Computed values

We ran r2SCAN-L on Mg2Hg4SSe5 in P3m1, No. 156 (-3% biaxial strain parallel to (0001)) and found that its calculated band gap E_g is 0.00 eV.
We ran HSE06+D3(BJ) on C12H10P2Te2 in P1, No. 1 (external pressure of 4 GPa) and found that its calculated band gap E_g is 1.02 eV.
We ran HSE06 hybrid DFT on LiAlW2O8 in P-3m1, No. 164 and found that its calculated band gap E_g is 6.16 eV.
We ran DFT (PBEsol) on WSiO4 in I4_1md, No. 109 (Imm2-ordered) (remark: doubtful: a label or description may not fit the structure that was computed) and found that its calculated band gap E_g is 0.25 eV.
When phosphorus trifluoride (PF3) in Ama2, No. 40 is calculated with HSE06+D3, the calculated band gap E_g is 7.28 eV.
When ZrTi2Zn3 in P4/mmm is calculated with PBEsol+DMFT, the calculated band gap E_g is 0.00 eV.
When Sn2Pb2SeTe3 in P3m1 (on the lattice of Sn2Hg2SeTe3) is calculated with HSE06 hybrid DFT, the calculated band gap E_g is 0.00 eV.
We ran HSE06+D3(BJ) on HfZrSnS3Se3 in Cm (on the lattice of HfZrTiS3Se3) and found that its calculated band gap E_g is 0.88 eV.
When LuNi2Ge2 in I4/mmm, No. 139 (at the lattice parameters of UNi2Ge2) is calculated with HSE06 hybrid DFT, the calculated band gap E_g is 0.00 eV.
When Mo3Se4Te2 in P3m1, No. 156 is calculated with r2SCANh, the calculated band gap E_g is 1.07 eV.
We ran HSEsol on pyrite-type GeN2 (+0.5% biaxial strain parallel to (001)) and found that its calculated band gap E_g is 3.68 eV.
We ran Hartree-Fock on BeZnSiGeAs4 in C2 (C2 order) and found that its calculated band gap E_g is 6.85 eV.
When PdNiSi2 in P4mm, No. 99 is calculated with sX-LDA, the calculated band gap E_g is 0.00 eV.
We ran HSE12s on Mg3Cd2ZnTe6 in P-4m2, No. 115 (+1.5% strain along the [001] axis, no transverse cell relaxation) and found that its calculated band gap E_g is 2.33 eV.
When Pt7Al in Fm-3m, No. 225 (+2% [111] uniaxial strain) is calculated with HSE06 hybrid DFT, the calculated band gap E_g is 0.00 eV.
We ran MVS on CsHgTlCl6 in P312, No. 149 (+1% [11-20] uniaxial strain) and found that its calculated band gap E_g is 3.40 eV.
We ran DFT-LDA on Se2S in P1 (-2.4% biaxial strain in the (001) plane) and found that its calculated band gap E_g is 1.25 eV.
We ran B3LYP on CaPbZn2O2S2 in P3m1, No. 156 (at the lattice parameters of SrPbZn2O2S2) and found that its calculated band gap E_g is 3.62 eV.
When WNi5Al4 in P4/mmm, No. 123 is calculated with DFT (PBEsol), the calculated band gap E_g is 0.00 eV.
When Sc5Ag4Al in P4/mmm, No. 123 (+1.5% equibiaxial strain in (100), other strain components zero) is calculated with r2SCAN+SOC, the calculated band gap E_g is 0.00 eV.
We ran r2SCAN meta-GGA on chromium(III) chloride (CrCl3) in Pm-3m, No. 221 (remark: not the ground state) and found that its calculated band gap E_g is 0.16 eV. As measured, CrCl3 (monoclinic layered, C2/m) has an optical gap of 3.1 eV (optical transmission).
When Nb4CuTe8 in F-43m, No. 216 is calculated with HSE06 hybrid DFT, the calculated band gap E_g is 0.00 eV.
When Y2TeO6 in I-42m, No. 121 is calculated with HSE12s, the calculated band gap E_g is 4.38 eV.
We ran HSE06 hybrid DFT on V2IrRh in Cmmm, No. 65 and found that its calculated band gap E_g is 0.00 eV.
When Ba4Se3 in C2/m, No. 12 (at the lattice parameters of Sr4Se3) is calculated with optPBE-vdW, the calculated band gap E_g is 0.00 eV.
We ran CAM-B3LYP on CaAt2 in P-3m1 (+2% biaxial strain in the (0001) plane) and found that its calculated band gap E_g is 6.38 eV.
We ran r2SCAN+D3(BJ) on ReWS2Se2 in Pm, No. 6 and found that its calculated band gap E_g is 0.00 eV.
We ran r2SCAN meta-GGA on Sc4ZrAg in P4/mmm, No. 123 (+2.4% biaxial strain parallel to (001)) and found that its calculated band gap E_g is 0.00 eV.
When InSnBi in Cm, No. 8 is calculated with HSE06 hybrid DFT, the calculated band gap E_g is 0.00 eV.
When CdSnGe2P3As in P1, No. 1 is calculated with DFT (PBEsol), the calculated band gap E_g is 0.00 eV.
When ZrNb2Ti3Ge2Si in Amm2, No. 38 is calculated with r2SCAN meta-GGA, the calculated band gap E_g is 0.00 eV.
When vacancy-ordered double perovskite cesium tellurium chloride is calculated with DD-r2SCANH, the calculated band gap E_g is 4.75 eV. Experiment gives it an optical gap of 2.51 eV (powder, optical absorption edge).